1. pyrochlore lanthanum dititanate, uniaxial ε_[110] = +1.5%, ε$_{⊥}$ = 0: CHGNet 0.3.0 (machine-learned potential) energy difference ΔE with respect to the unstrained lattice 2.338 meV per atom, uniaxial stress σ (positive in tension) 3.557 GPa
2. ScBiO3 (R3c): GGA-PBEsol lattice parameter a 5.718 angstrom, c lattice constant 14.32 angstrom, density 7.421 g/cc, average distance from each atom to its closest neighbor 2.106 angstrom
3. MoWS$_{4}$, freestanding sheet, both in-plane lattice constants changed by +1%: Stillinger-Weber (force field) energy difference ΔE with respect to the unstrained lattice 2.523 meV per atom, average in-plane stress (tensile positive) 1.389 N/m
4. HfMoCN (P3m1): r²SCAN density 10.76 g/cc, average distance from each atom to its closest neighbor 2.194 angstrom, lattice parameter a 3.117 angstrom
5. Zr$_{3}$SrBa$_{2}$O$_{9}$ (P4/mmm, #123): PBEsol+U electron effective mass 0.50 mₑ
6. In$_{4}$PAs$_{3}$ (P$\bar{4}$3m, #215): PET-OMat-S (machine-learned potential) ΔE$_{f}$ -0.23 eV atom⁻¹
7. titanium(IV) oxide (TiO$_{2}$) (P3$_{2}$21, #154), uniaxial ε_[1$\bar{1}$00] = +1.6%, ε$_{⊥}$ = 0: GGA-PBEsol (remark: doubtful) orientationally averaged effective hole mass (harmonic average) 1.692 mₑ; vs expt.: unstrained TiO2 (anatase, I41/amd): hole mass = 0.8 m_e
8. ZrTa2W3C6 (Cm), -1.6% uniaxial strain along [010]: GGA-PBE mean atomic volume 11.1 Å^3/atom
9. rhombohedral scandium(III) fluoride (R$\bar{3}$c, #167): HSE calculated electronic band gap 8.65 eV
10. TiPbCa$_{2}$O$_{6}$ (I4/m, #87): PET-OMat-S (machine-learned potential) mean atomic volume 12.9 Å^3/atom
11. Ba$_{4}$SbNbS$_{8}$ (C2/m, #12), uniaxial ε_[010] = +2.4%, ε$_{⊥}$ = 0: GGA-PBE (remark: doubtful: the k-mesh, or the interpolation on it, may be too coarse) average distance from each atom to its closest neighbor 2.697 angstrom, distance from barium to the closest atom in its first coordination shell 3.019 angstrom, maximum distance from Ba to its first-shell neighbors 3.781 angstrom
12. TaTiSiGe (Pmm2, #25): PET-OMat-S (machine-learned potential) (remark: without LO-TO splitting) highest optical phonon frequency at Γ 399 cm^-1
13. CdCu2O3 (P3m1): SevenNet-l3i5 (machine-learned potential) elastic stiffness coefficient c$_{44}$ 7.73 GPa
14. AlIn$_{2}$Sb$_{3}$ (Imm2, #44), with the lattice vectors of Ga$_{2}$AlSb$_{3}$: HSE06@PBE calculated minimum direct band gap 1.805 eV
15. Na$_{2}$HCl (R$\bar{3}$m, #166), -1% equibiaxial strain in (10$\bar{1}$0): PBEsol+D3(BJ) (remark: without LO-TO splitting) highest optical phonon frequency at Γ 715 cm^-1
16. Ti$_{11}$MgSi$_{8}$ (P4/m, #83): GGA-PBE lattice parameter a 6.709 angstrom, c lattice constant 6.862 angstrom, density 4.170 g/cc, average distance from each atom to its closest neighbor 2.510 angstrom
17. BaCaHf2O6 (Fm-3m): r²SCAN (remark: doubtful) orientationally averaged effective hole mass (harmonic average) 1.306 mₑ
18. Al$_{2}$LaYO$_{6}$ (P$\bar{3}$m1, #164): HSEsol calculated minimum direct band gap 5.303 eV
19. Al$_{2}$YLuO$_{6}$ (Fm$\bar{3}$m, #225): rSCAN electron effective mass 0.47 mₑ
20. InGa2AlO6 (Cm): LAK (remark: doubtful) orientationally averaged effective hole mass (harmonic average) 4.149 mₑ
21. VZr$_{2}$HfTe$_{8}$ (P3m1, #156): GGA-PBE magnetic moment 0.11 Bohr magnetons per atom
22. L12 Ag3Au (Pm-3m): r²SCAN ΔE$_{f}$ -0.06 eV atom⁻¹
23. Ti$_{7}$CN$_{6}$ (R$\bar{3}$m, #166), uniaxial strain ε = -3.6% along [1$\bar{1}$00]: GGA-PBEsol mean atomic volume 9.2 Å^3/atom
24. ZrBaO$_{2}$Se (P4/mmm, #123), at 10 GPa: HSE06@PBE calculated minimum direct band gap 3.136 eV
25. Sb$_{2}$MnFeO$_{6}$ (R3, #146), uniaxial strain ε = +2% along [0001]: SevenNet-l3i5 (machine-learned potential) energy difference ΔE with respect to the unstrained lattice 1.233 meV per atom, uniaxial stress σ (positive in tension) 1.475 GPa
26. SnIn$_{3}$ (Cmmm, #65), -0.75% equibiaxial strain in (010): GGA-PBE lowest zone-center optical phonon frequency (negative if imaginary) 10.81 cm^-1
27. HfGe$_{2}$Si$_{3}$N$_{8}$ (Cm, #8), uniaxial strain ε = +2.4% along [001]: GGA-PBEsol electron effective mass 0.34 mₑ
28. infinite-layer CoCaO$_{2}$ (P4/mmm, #123), uniaxial strain ε = -1.6% along [100]: rigid-ion Morse (force field) mean atomic volume 12.1 Å^3/atom
29. WMoN2 (P-3m1), +1.5% uniaxial strain along [0001]: r²SCAN average DOS within approximately ±0.2 eV of the Fermi level 0.446 states/eV per atom, mean magnitude of the group velocity on the Fermi surface 7.399 10⁵ m/s
30. Mo3ReS8 (P-6m2): GFN1-xTB (tight binding) (remark: doubtful: it relaxed to a cell whose proportions differ from the given one's by over 8%) B$_{0}$ 53 GPa
31. ZnPb$_{3}$Te$_{4}$ (R$\bar{3}$m, #166): PET-MAD-S 1.6 (machine-learned potential) ΔE$_{f}$ -0.43 eV atom⁻¹
32. nickel sulphide (NiS) (P4$_{2}$/mmc, #131), with the lattice vectors of PtS: GGA-PBEsol elastic Debye temperature θ$_{D}$ 342.3 K; vs expt.: unstrained NiS (P63/mmc): Debye temperature = 373 K (calorimetric, low-temperature heat capacity)